Simulation summary

[PET-MAD-S 1.6 (machine-learned potential)] Al₂S₂Te (I4₁md) (remark: without LO-TO splitting): highest optical phonon frequency at Γ = 481 cm-1
[GGA-PBEsol] HgTe (Pmmn) (remark: without LO-TO splitting): highest optical phonon frequency at Γ = 146 cm-1; vs measured: HgTe (zinc blende, F-43m): highest zone-centre phonon = 116 cm⁻¹ (film, 1.5 K, resonant Raman scattering)